Computed values

Ta4MoPd (P4/mmm) was studied in MACE-MPA-0 (machine-learned potential), where its volume equals 17.3 Å³/atom. Within r2SCAN+D3(BJ), trigonal InGaSTe (P-3m1) is found to have a volume of 28.1 Å³/atom. Within DFT (r2SCAN), orthorhombic CaIr2Ge2 (Fmmm) is found to have a volume of 17.9 Å³/atom. Within optB86b-vdW, cubic TiIrPdCu (F-43m) is found to have a volume of 14.0 Å³/atom. Within DFT (PBEsol), SrSnSe2 (Cm) is found to have a volume of 28.6 Å³/atom. trigonal SrLaPt2P2 (P-3m1) was studied in SOGGA, where its volume equals 20.8 Å³/atom. Within DFT (r2SCAN), AgAlSiS4 (I-4) is found to have a volume of 22.0 Å³/atom. monoclinic Ga3AlPSb3 (Cm) (+1% (010) biaxial strain) was studied in DFT (r2SCAN), where its volume equals 27.0 Å³/atom. CuGa3Bi2Te2 (P-4m2) was studied in DFT (PBEsol), where its volume equals 29.2 Å³/atom. Within PBE0-1/3, orthorhombic Li2GeSSe2 (Cmc21) is found to have a volume of 22.5 Å³/atom. Within r2SCAN+SOC, orthorhombic Pd2Cd5Ag (Cmmm) is found to have a volume of 18.1 Å³/atom. Within PET-MAD-S 1.6 (machine-learned potential), Cs2NaAlBr3F3 (Fmm2) is found to have a volume of 27.3 Å³/atom. Within rVV10, C2F6S (P21/m) (at 4 GPa) is found to have a volume of 11.4 Å³/atom. monoclinic strontium dialuminate (C2/c) (+2% (001) biaxial strain) was studied in SCAN+rVV10, where its volume equals 13.3 Å³/atom. As measured, unstrained SrAl4O7 (C2/c) has a volume of 13.03 Å³/atom (diffraction). Fe3CoB2 (Fmm2) was studied in DFT (PBEsol), where its volume equals 8.5 Å³/atom. Within CHGNet 0.3.0+D3(BJ) (machine-learned potential), orthorhombic lanthanum gallium oxide (Pnma) (-1.5% (001) biaxial strain) is found to have a volume of 11.8 Å³/atom. Experimentally, unstrained LaGaO3 (Pnma) has a volume of 11.74 Å³/atom (diffraction).